At the DFT (LDA) level, fluorite-type purple plague (under 6 GPa) shows a mean density of states in a window of roughly ±0.2 eV centred on E_F of 0.295 states/eV per atom and an average band velocity magnitude at E_F of 10.93 10⁵ m/s. At the AM05 level, ScAuGa (space group P63mc) (+1.6% biaxial strain in the (0001) plane, other dimensions held) shows a mean density of states in a window of roughly ±0.2 eV centred on E_F of 0.715 states/eV per atom. At the DFT-r2SCAN level, GaB5N3P3 (space group P3m1, trigonal) (remark: doubtful: it includes the strain energy of another functional's geometry) shows a ΔE_f of -0.29 eV atom⁻¹. At the MACE-MPA-0 (machine-learned potential) level, CZTS (space group I-42m, tetragonal) shows a total energy with respect to the I-4 structure of -0.34 meV per atom. Measurements on ZnS (P63mc) find a bulk modulus of 80 GPa (energy-dispersive x-ray diffraction in a diamond anvil cell). At the DFT-PBEsol level, wurtzite ZnS (space group P63mc) shows a bulk modulus B_0 of 72 GPa. Experimentally, K2PdCl4 (P4/mmm) has an optical gap of 1.83 eV (single crystal, 8 K, optical absorption). At the GLLB-SC level, potassium tetrachloropalladate(II) (space group P4/mmm, tetragonal) shows a calculated smallest valence-to-conduction band gap at the same k-point of 3.052 eV. At the PET-OMat-S (machine-learned potential) level, Pb2Si6CGe7 (space group P3m1, trigonal) shows a ΔE_f of 0.32 eV atom⁻¹. According to DFT-PBE, Li5CdAg6Sn4 (space group Fmm2, orthorhombic) (-3% uniaxial deformation along [001]) has a mean density of states in a window of roughly ±0.4 eV centred on E_F of 0.275 states/eV per atom, a ΔE vs. the undeformed cell of 3.297 meV per atom and a stress along the uniaxial loading direction (positive for tension) of -1.797 GPa. According to DFT-PBE, a sheet of indium monosulfide (-0.75% in-plane uniaxial strain perpendicular to the shortest lattice vector) (remark: without LO-TO splitting) has a highest-frequency Γ mode without LO–TO splitting of 280 cm-1. When SiC (P63mc) is measured, the volume is 10.36 Å³/atom (6-layer polytype, diffraction). According to Tersoff (force field), 6H-silicon carbide (initial space group P63mc) has a mean atomic volume of 10.1 Å³/atom. According to rigid-ion Morse (force field), ordered Mg0.25Zn0.75O (space group P3m1, trigonal) (-3.6% biaxial strain parallel to (0001)) has a ΔE vs. the undeformed cell of 19.03 meV per atom and a mean biaxial stress (tension positive) of -7.615 GPa. According to DFT (LDA), ZrW2TiSi4 (space group Pmm2, orthorhombic) (under 4 GPa) has a mean atomic volume of 14.7 Å³/atom. According to HSE06@PBE, Cs2RbI3 (space group I4/mmm) (-1.5% uniaxial strain along [001]) has a calculated smallest valence-to-conduction band gap at the same k-point of 4.867 eV. According to WC+SOC, bct tin (space group I4/mmm, tetragonal) (-2.4% uniaxial deformation along [100]) has a mean density of states in a window of roughly ±0.2 eV centred on E_F of 0.553 states/eV per atom and an average band velocity magnitude at E_F of 14.61 10⁵ m/s. According to PBEsol0, GeSb2S4 (space group R3m) (+1% uniaxial strain along [0001]) has a calculated smallest valence-to-conduction band gap at the same k-point of 0.891 eV. At the DFT-PBE level, Sr4P3 (space group I-43d) shows a mean atomic volume of 28.7 Å³/atom.